1. FrMnSb (space group No. 129): hybrid DFT (HSE06) calculated widest gap in the density of states around EF 1.311 eV, calculated HOMO-LUMO energy gap ΔEHL 1.311 eV, maximum site-projected spin moment 4.411 Bohr magnetons
2. triclinic BiNbO4, Sb replacing Bi (6-fold site), sublattice concentration 1/4: vdW-DF3-opt2 calculated widest gap in the density of states around EF 2.674 eV, calculated HOMO-LUMO energy gap ΔEHL 2.674 eV [experiment: BiNbO4 (P-1): optical gap = 3.36 eV (at an unstated temperature, by diffuse reflectance, on a polycrystal)]
3. Be3Te7Zn4 (space group No. 160), neutral Be-site vacancy (site 2 of 3), simulation box of 42 atoms: hybrid DFT (HSE06) (remark: doubtful: the moment doesn't fit the electron count, so bands are partly filled on this k-mesh) calculated widest gap in the density of states around EF 2.385 eV, calculated HOMO-LUMO energy gap ΔEHL 0.000 eV, total spin magnetic moment of the cell 0.999 Bohr magnetons, maximum site-projected spin moment 0.342 Bohr magnetons
4. Ag2MgS4Sn (space group No. 111): hybrid DFT (HSE06) calculated widest gap in the density of states around EF 1.660 eV, calculated HOMO-LUMO energy gap ΔEHL 1.660 eV
5. Ag2BeSe4Si (space group No. 82), Mn replacing Ag (site 1 of 2), x_Mn = 6.25%: hybrid DFT (HSE06) calculated widest gap in the density of states around EF 2.222 eV, total spin magnetic moment of the cell 5.999 Bohr magnetons, maximum site-projected spin moment 4.482 Bohr magnetons
6. zircon-type ScVO4 (space group I41/amd), Ta substituting for Sc, 1 in 6: r2SCANh calculated widest gap in the density of states around EF 2.265 eV, calculated HOMO-LUMO energy gap ΔEHL 1.016 eV, total spin magnetic moment of the cell 2 Bohr magnetons, maximum site-projected spin moment 0.742 Bohr magnetons [experiment: undoped ScVO4 (I41/amd): optical gap = 3.49 eV (77 K, lowest band of the luminescence excitation spectrum)]
7. Zn6S5Se (space group Cm), Br substituting for S (site 3 of 5), 1 in 15: DFT (r2SCAN) calculated widest gap in the density of states around EF 1.858 eV, calculated HOMO-LUMO energy gap ΔEHL 0.000 eV
8. Cu2MgO8P2 (space group No. 5), neutral O-site vacancy (site 2 of 4), simulation box of 52 atoms: r2SCANh calculated widest gap in the density of states around EF 2.189 eV, calculated HOMO-LUMO energy gap ΔEHL 1.678 eV, total spin magnetic moment of the cell 8 Bohr magnetons, maximum site-projected spin moment 0.787 Bohr magnetons
9. SiO2 (space group P1), S substituting for O (site 8 of 8), 1 in 40: DFT-PBEsol calculated widest gap in the density of states around EF 4.853 eV, calculated HOMO-LUMO energy gap ΔEHL 4.853 eV [experiment: undoped SiO2 (phase not stated): band gap = 9.0 eV (indirect)]
10. CTGS (Ca3Ga3O14Si2Ta): SOGGA11-X calculated widest gap in the density of states around EF 8.126 eV, calculated HOMO-LUMO energy gap ΔEHL 8.126 eV
11. Cd3SeTe2 (space group P2): DFT (r2SCAN) calculated widest gap in the density of states around EF 1.002 eV, calculated HOMO-LUMO energy gap ΔEHL 1.002 eV
12. Cl4Fr5H2Rb (space group No. 156), far configuration: MS0 calculated widest gap in the density of states around EF 3.356 eV, calculated HOMO-LUMO energy gap ΔEHL 3.356 eV
13. Mg2Hg2ZnS5 (space group Cm): hybrid DFT (HSE06) calculated widest gap in the density of states around EF 2.136 eV, calculated HOMO-LUMO energy gap ΔEHL 2.136 eV
14. FeLa2NaO6 (space group No. 148), Mn replacing Fe, sublattice concentration 1/4: hybrid DFT (HSE06) (remark: doubtful: the cell isn't fully relaxed) calculated widest gap in the density of states around EF 2.257 eV, calculated HOMO-LUMO energy gap ΔEHL 0.311 eV, total spin magnetic moment of the cell 13 Bohr magnetons, maximum site-projected spin moment 2.746 Bohr magnetons
15. Bi2GeTe4 (space group No. 166), Ca replacing Bi, sublattice concentration 1/8: optB88-vdW calculated widest gap in the density of states around EF 0.809 eV, calculated HOMO-LUMO energy gap ΔEHL 0.000 eV [experiment: undoped Bi2GeTe4 (R-3m): band gap = 0.23 eV]
16. Ba2BrH3 (space group No. 164): r2SCAN+D4 calculated widest gap in the density of states around EF 2.644 eV, calculated HOMO-LUMO energy gap ΔEHL 2.644 eV
17. BaPo (space group Fm-3m), Cs substituting for Ba, 1 in 16: DFT-PBEsol calculated widest gap in the density of states around EF 1.366 eV, calculated HOMO-LUMO energy gap ΔEHL 0.000 eV
18. ZnSiO3 (space group Ibam), Ga substituting for Si, 1 in 12: HISS calculated widest gap in the density of states around EF 4.862 eV, total spin magnetic moment of the cell 1 Bohr magnetons, maximum site-projected spin moment 0.489 Bohr magnetons
19. LiNbO3-type MgO3Ti (space group No. 161), Sc replacing Ti, sublattice concentration 1/8: DFT-PBEsol (remark: doubtful: the moment doesn't fit the electron count, so bands are partly filled on this k-mesh) calculated widest gap in the density of states around EF 3.379 eV, calculated HOMO-LUMO energy gap ΔEHL 0.000 eV [experiment: undoped MgO3Ti (geikielite, R-3): band gap = 3.7 eV]
20. Rb2Ag2ZrSe2Te2 (space group C2), neutral Rb vacancy, 36-atom cell: hybrid DFT (HSE06) calculated widest gap in the density of states around EF 2.446 eV, calculated HOMO-LUMO energy gap ΔEHL 0.000 eV
21. H4MnPO5F (space group P-1), neutral O vacancy (site 2 of 5), 24-atom cell: DFT (r2SCAN) calculated widest gap in the density of states around EF 3.051 eV, calculated HOMO-LUMO energy gap ΔEHL 3.051 eV
22. BiSiTe3, Pb replacing Bi in a sheet, sublattice concentration 1/6: DFT (LDA) calculated widest gap in the density of states around EF 1.130 eV, calculated HOMO-LUMO energy gap ΔEHL 0.000 eV
23. BeSe4Zn3 (space group No. 215), Sb replacing Zn, sublattice concentration 1/12: DD-r2SCANH (remark: doubtful) calculated widest gap in the density of states around EF 1.521 eV
24. Pt2SSe7Sn2 (space group No. 1), neutral S on the Sn site, simulation box of 36 atoms: GW (G₀W₀@r2SCAN) calculated widest gap in the density of states around EF 1.177 eV, calculated HOMO-LUMO energy gap ΔEHL 1.177 eV
25. Ca2Nb2O7 (space group No. 227): r2SCAN+rVV10 calculated widest gap in the density of states around EF 1.990 eV, calculated HOMO-LUMO energy gap ΔEHL 1.990 eV [experiment: Ca2Nb2O7 (phase not stated): band gap = 4.3 eV (powder)]
26. M'-O4TaY (space group No. 13), Rh replacing Y, sublattice concentration 1/4: DD-RSH-CAM calculated widest gap in the density of states around EF 5.459 eV, calculated HOMO-LUMO energy gap ΔEHL 5.459 eV [experiment: undoped O4TaY (P2/c): band gap = 5.1 eV (powder, absorption edge and luminescence excitation)]
27. monoclinic Ba2BiO6Ta, Mg replacing Bi, sublattice concentration 1/4: DFT-PBEsol calculated widest gap in the density of states around EF 2.393 eV, calculated HOMO-LUMO energy gap ΔEHL 0.000 eV [experiment: Ba2BiO6Ta (R-3): band gap = 3.2 eV (film, 40 nm, optical absorption)]
28. As2Sn2Sr (space group No. 166), Au replacing Sn, sublattice concentration 1/14: hybrid DFT (HSE06) calculated widest gap in the density of states around EF 0.326 eV, calculated HOMO-LUMO energy gap ΔEHL 0.000 eV
29. K3Nb2O9Ta (space group No. 6), N replacing O (site 3 of 9), sublattice concentration 1/18: DFT (LDA) (remark: doubtful) calculated widest gap in the density of states around EF 0.558 eV
30. moissanite-6H (CSi), Mo replacing Si (site 1 of 3), x_Mo = 4.17%: HISS (remark: doubtful) calculated widest gap in the density of states around EF 1.542 eV [experiment: undoped CSi (6H, P63mc): band gap = 3.03 eV (300 K)]
31. Hg2Se3Te2Zn3 (space group No. 8), In replacing Zn (site 1 of 3), sublattice concentration 1/9: hybrid DFT (HSE06) calculated widest gap in the density of states around EF 0.618 eV, calculated HOMO-LUMO energy gap ΔEHL 0.000 eV
32. Co5Sb5Ta4 (space group No. 82): PBEsol+U calculated widest gap in the density of states around EF 0.958 eV, calculated HOMO-LUMO energy gap ΔEHL 0.958 eV